Simulation summary

Crystal	Space group	System	experiment	Method	Result
LuCu intermetallic	Cmcm	-	-	r2SCAN+rVV10	V/N 19 Å³/atom
Ni15Zn4As (nickel zinc arsenide)	P4/mmm	-	-	DFT (r2SCAN)	K0 196 GPa
SrHg3Ti4O12	P63/mcm	-	-	hybrid DFT (HSE06)	calculated bandgap 2.9 eV
AlMoReO6 (aluminum molybdenum rhenium oxide)	P42nm	-	-	DFT (r2SCAN)	net magnetic moment μ 0.0 μB/atom
ZnPt3O7	R-3	-	-	hybrid DFT (HSE06)	calculated bandgap 3.2 eV
barium disulfide (BaS2)	P63/mmc	-	BaS2 (C2/c): band gap 2.7 eV (film, 295 K, optical transmission)	HSE06+D3	calculated bandgap 3.1 eV
CaOs3PtSb12	R-3	temperature: 300	-	Boltzmann equation in r2SCAN	mean phonon Γ/ω (r2SCAN, 300 K) 14.3 %
antimony trisulfide (Sb2S3)	R-3m	-	Sb2S3 (antimonite, Pnma): band gap 1.7 eV	hybrid DFT (HSE06)	calculated bandgap 0.8 eV